formula; space group; method; compression modulus [GPa]; observed
monoclinic Sc15VRu8OsPt7; No. 8; r2SCAN meta-GGA; 162; -
Re5IrAl7; I4mm; DFT (PBEsol); 220; -
V6Rh27Cd17Zn12Ge; Fmm2; r2SCAN meta-GGA; 122; -
triclinic LiCuAl2Ge4N8; No. 1; r2SCAN meta-GGA; 180; -
hexagonal YHfRe3Os; No. 186; r2SCAN meta-GGA; 246; -
orthorhombic Ti2CN; No. 51; r2SCAN meta-GGA; 281; -
Ruddlesden–Popper Ba3Sn2O7; -; r2SCAN meta-GGA; 125; -
B2 MgRh; -; r2SCAN+rVV10; 132; -
hexagonal YNi48Rh15; No. 187; r2SCAN meta-GGA; 215; -
Na2LuBiTe4; Imma; r2SCAN+rVV10; 36; -
tetragonal K2La2AlNb2O10; No. 139; r2SCAN meta-GGA; 116; -
monoclinic Cu2Ge3O8; No. 12; r2SCAN+U+rVV10; 83; -
KCaSb; P4/nmm; r2SCAN+rVV10; 21; -
rhombohedral Ru4GeSi3; No. 146; r2SCAN meta-GGA; 212; -
PdTl2; I4/mcm; DFT (PBEsol); 75; -
Sm2O3; Ia-3; r2SCAN meta-GGA; 141; bulk modulus 149 GPa (powder, equation of state)
trigonal Sr9C28O6; No. 149; r2SCAN+rVV10; 124; -
orthorhombic Ni4GaN; No. 65; r2SCAN meta-GGA; 199; -
orthorhombic perovskite NdScO3; -; r2SCAN meta-GGA; 174; -
rhombohedral LiZr6Zn7; No. 148; r2SCAN meta-GGA; 95; -
orthorhombic Ga4SbAs2P; No. 31; r2SCAN+rVV10; 72; -
CsHf10Te4; P4/mmm; r2SCAN+rVV10; 49; -
cubic Nd3Os4Ge13; No. 223; r2SCAN meta-GGA; 124; -
orthorhombic CaLaSnSbO7; No. 74; r2SCAN meta-GGA; 166; -